Computed values

- AgAlFBr3 [P1]: BLYP calculated band-gap energy 2.9 eV
- In₅GaP₃Sb₃ [P3m1, no. 156], uniaxial strain ∥ [0001]: +2.4%: HSE12s calculated band-gap energy 0.0 eV
- FeRh₅Ni₂ [I4/mmm, no. 139]: PBEsol calculated band-gap energy 0.0 eV
- MgAl₂GeO₆ [R3, no. 146]: DD-PBE0 calculated band-gap energy 7.6 eV
- Sc2Rh4ZnGe [R-3m]: HSEsol calculated band-gap energy 0.0 eV
- Ga₆PAs₂Sb₃ [P1, no. 1]: B3LYP calculated band-gap energy 0.6 eV
- CrVZrN₃ [P3m1, no. 156]: r²SCAN calculated band-gap energy 0.0 eV
- CaCu₂Al [R3̄m, no. 166]: optB88-vdW+U+SOC calculated band-gap energy 0.0 eV
- MgCd₂HgTe₄ [P3m1, no. 156], P3m1 site ordering, fraction of unlike pairs = 30%: LDA calculated band-gap energy 0.6 eV
- Ag4Cd2SnGeS8 [Pm]: HSE06 calculated band-gap energy 1.6 eV
- Au₃Mg [I4/mmm, no. 139], uniaxial strain ∥ [001]: +2%: HSE06 calculated band-gap energy 0.0 eV
- Zr₂CrMnCo₂ [Cmcm, no. 63]: HSE06 (remark: doubtful: the cell isn't fully relaxed) calculated band-gap energy 0.0 eV
- CaCoSb2 [P4/nmm], at 4 GPa: HSE06 calculated band-gap energy 0.0 eV
- Sr2CaGa2As4 [C2/m], -3.6% biaxial strain in the (001) plane, other dimensions held: PBEsol calculated band-gap energy 0.0 eV
- Cu₂CrSe₄ [Ama2, no. 40]: r2SCAN+rVV10 calculated band-gap energy 0.0 eV
- TiNb₂NiCu₆ [P4mm, no. 99]: PBEsol calculated band-gap energy 0.0 eV
- Ge₆SSe₃Te₂ [P3m1, no. 156], ε_biax = +2% in the (0001) plane: HSE06 calculated band-gap energy 0.9 eV
- monoclinic CaGe₂O₅: PBEsol0 calculated band-gap energy 5.3 eV
- RbSc₂TlSe₄ [P6̄m2, no. 187], lattice fixed to that of RbY₂TlSe₄: HSE06 calculated band-gap energy 2.1 eV
- In3PAs2 [P-3m1]: HSE06 calculated band-gap energy 0.0 eV; vs experimental value: In3PAs2 (alloy, F-43m): band gap = 0.7 eV (0 K, transmission edge and photoluminescence)
- rock-salt SnSb [Fm3̄m, no. 225]: r²SCAN calculated band-gap energy 0.0 eV; vs experimental value: SnSb (alloy, R-3m): band gap = 0 eV (metallic, no gap)
- C₄H₅NO₃ [P2₁2₁2₁, no. 19]: r2SCANh calculated band-gap energy 5.5 eV
- C₁₀H₂₄Cu₂N₄O₈ [P1̄, no. 2], under 0.5 GPa pressure: HISS (remark: not the ground state) calculated band-gap energy 4.4 eV
- Ti₄InPbN₂ [P6̄m2, no. 187], ε_biax = -1.2% in the (0001) plane: revTPSS calculated band-gap energy 0.0 eV